First-principles data

| Crystal | Symmetry | Case | Functional | Remark | Result | expt. |
|---|---|---|---|---|---|---|
| rutile-type cobalt fluoride | - | +1.6% biaxial strain in the (001) plane | DFT-LDA | - | net magnetic moment μ 1.00 μB per atom | - |
| NiAs-type molybdenum mononitride | - | +1.5% uniaxial strain along [11-20] | PET-OMat-S (machine-learned potential) | - | ΔE vs. the undeformed cell 2.788 meV per atom; longitudinal stress in uniaxial tension (+) or compression (−) 5.784 GPa | - |
| ReVS₂Se₂ | - | nanosheet, on the lattice of MoReS2Se2 | PBEsol+SOC | doubtful | electron affinity (EA) 4.75 eV | - |
| Ga₂In₂AsP₃ | R3m | - | PBE+D3(BJ) | doubtful: the gap is so narrow that the bands may be crossed or inverted | calculated lowest direct bandgap 0.134 eV | - |
| Ni₅Co₃Ge₂Si₂ | P3m1 | on the lattice of Pt3Ni5Ge2Si2 | GGA-PBE | - | DOS within ~0.4 eV of EF 0.819 states/eV per atom | - |
| monoclinic silver(I) carbonate | - | -2.4% uniaxial strain along [010], other dimensions held | HSE06@PBE | - | calculated bandgap 1.82 eV | Ag2CO3 (P21/m): optical gap = 2.36 eV (from a Tauc plot for an indirect gap, at an unstated temperature, by diffuse reflectance, on a powder) |
| TaNbO5 | Pm | - | GGA-PBEsol | - | atomic volume 13.8 Å3/atom | - |
| MoWTe₄ | P3̄m1 | -2% uniaxial strain along [0001] | rev-vdW-DF2 | - | ΔE vs. the undeformed cell 1.741 meV per atom; longitudinal stress in uniaxial tension (+) or compression (−) -1.081 GPa | - |
| ScGaCu₂O₄ | P3̄m1 | - | HSE | - | calculated bandgap 2.54 eV | - |
| Ga₂AlP₃ | Imm2 | at 8 GPa | r²SCAN | - | ΘD (elastic) 483.5 K | - |
| Co₃Cr₂O₈ | Cmce | - | r²SCAN | - | maximum local spin moment 2.520 μ_B | - |
| InLaO₂Se | P2/m | at 10 GPa | MACE-MPA-0 (machine-learned potential) | - | atomic volume 18.4 Å3/atom | - |
| Pb₈STe₇ | Pmmm | - | PET-OMAD-S (machine-learned potential) | - | heat of formation -0.38 eV/atom | - |
| AlGa₃P₂As₂ | Pmm2 | -1% uniaxial strain along [001] | GGA-PBE | - | ΔE vs. the undeformed cell 0.603 meV per atom; longitudinal stress in uniaxial tension (+) or compression (−) -0.814 GPa | - |
| Cu₂ClBr | Amm2 | - | GGA-PBE | - | atomic volume 18.4 Å3/atom | - |
| Ga2SeS | P3m1 | P3m1 order with 17% unlike pairs | PBE+D3(BJ) | - | configurational energy relative to the ordered P6̄m2 structure containing 33% unlike pairs -0.469 meV per atom | - |